First-principles data

Calculations on Sn<sub>2</sub>In<sub>3</sub>Pt<sub>3</sub> (#25) (biaxially strained by +1% in the (100) plane) with PBE (remark: doubtful: the k-mesh, or the interpolation on it, may be too coarse) yield a largest In–ligand distance in the first coordination shell of 3.228 Å and an ε<sub>⊥</sub> (normal to the (100) plane) of -0.830 %.
Calculations on zinc oxide (#216) (+3% uniaxial deformation along [111]) with HSE06@PBE yield a calculated VBM–CBM gap of 2.36 eV. As measured, unstrained ZnO (zinc blende, F-43m) has a band gap of 3.27 eV.
Calculations on PrAu2Cd (Fm-3m) (+0.75% biaxial strain in the (001) plane) with MACE-MPA-0 (machine-learned potential) (remark: not the ground state) yield a strain energy E<sub>s</sub> of 0.509 meV/atom and an average in-plane normal stress (+ tensile, − compressive) of 0.475 GPa.
Calculations on ordered Sn<sub>0.3</sub>Ge<sub>0.4</sub>Si<sub>0.3</sub> (#8) (biaxially strained by -0.8% in the (100) plane) with PBE yield a cell length a of 13.88 Å, a lattice parameter b of 4.171 Å, a unit-cell parameter c of 10.21 Å, a volumetric mass density of 4.692 g/cm3, a mean distance to the closest neighbouring atom of 2.514 Å and a shortest Sn–X distance (X in the first shell) of 2.590 Å.
With MACE-MPA-0 (machine-learned potential), we obtain for zirconium silicate (#115) an atomic volume of 10.6 Å³/atom. Experiment gives ZrSiO4 (I41/amd) a volume of 10.90 Å³/atom (diffraction).
Calculations on ZrTiN2 (R-3m) with revTPSS (remark: doubtful: it includes the strain energy of another functional's geometry) yield a relative total energy (C2/m phase taken as zero) of -9.74 meV/atom.
Calculations on Hg<sub>3</sub>STe<sub>2</sub> (#156) (uniaxially strained by +1.5% along [0001], zero transverse strain) with HSE06 yield a calculated VBM–CBM gap of 0.00 eV.
With LDA, we obtain for Al<sub>2</sub>CoRu (#123) (biaxially strained by -2.4% in the (001) plane) a D(E) averaged from about 0.2 eV below to about 0.2 eV above E<sub>F</sub> of 0.532 states/eV per atom, a mean carrier speed at the Fermi energy of 4.123 10⁵ m/s, a strain energy E<sub>s</sub> of 14.60 meV/atom and an average in-plane normal stress (+ tensile, − compressive) of -8.840 GPa.
Calculations on fcc nickel with r²SCAN yield an atomic volume of 10.6 Å³/atom. Experiment gives it a volume of 10.94 Å³/atom (diffraction).
With r²SCAN, we obtain for BaSrTi2O6 (P4/mmm) a calculated VBM–CBM gap of 2.19 eV. Experiment gives Ba0.5Sr0.5TiO3 (alloy, Pm-3m) an optical gap of 3.2 eV (film, spin-coated at 8000 rpm on Si, annealed at 850 C, Tauc plot from reflectance).
Calculations on lead metagermanate (#8) with SevenNet-l3i5 (machine-learned potential) yield an atomic volume of 16.1 Å³/atom. Experiment gives PbGeO3 (R-3) a volume of 17.08 Å³/atom (293 K, diffraction).
Calculations on ordered In<sub>0.75</sub>Ga<sub>0.25</sub>N (#6) (+1% uniaxial deformation along [010]) with r²SCAN yield a strain energy E<sub>s</sub> of 0.792 meV/atom and a σ (uniaxial, tension positive) of 1.750 GPa.
With PBEsol, we obtain for AgBiO2 (P4mm) (at 6 GPa) an atomic volume of 13.8 Å³/atom.
Calculations on elpasolite CLLC with PBE yield a bulk modulus of 18 GPa.
Calculations on kyawthuite (bismuth antimonate) with PBEsol yield a calculated E<sub>g</sub>^dir of 2.762 eV.
With rigid-ion Morse (force field), we obtain for Ruddlesden-Popper ZrSr<sub>2</sub>O<sub>4</sub> (#139) (-1.6% uniaxial deformation along [001]) a strain energy E<sub>s</sub> of 2.558 meV/atom and a σ (uniaxial, tension positive) of -3.288 GPa.